First-principles data

Q: What does SCAN give for a film, in (100) orientation, of CsCNS (about 8 Å thick, with Te for the outermost S)?
A: The calculated band gap is 4.1 eV.

Q: What does HSEsol give for the (001) surface of MgTe (Fm-3m) (17.9 Å film)?
A: The calculated band gap is 1.2 eV.
When bulk MgTe (F-43m) is measured, the band gap is 3.6 eV.

Task: estimate the HSE06@PBE result for Be2Zn4Te3Se3 (Cm, #8).
Answer: calculated band gap 2.3 eV

Task: estimate the PBE+D3(BJ) result for the (0001) surface of β-Si3N4 (P63/m) (4.4 Å film).
Answer: calculated band gap 1.3 eV
In experiments on bulk Si3N4 (amorphous), the band gap is 5.0 eV (stoichiometric).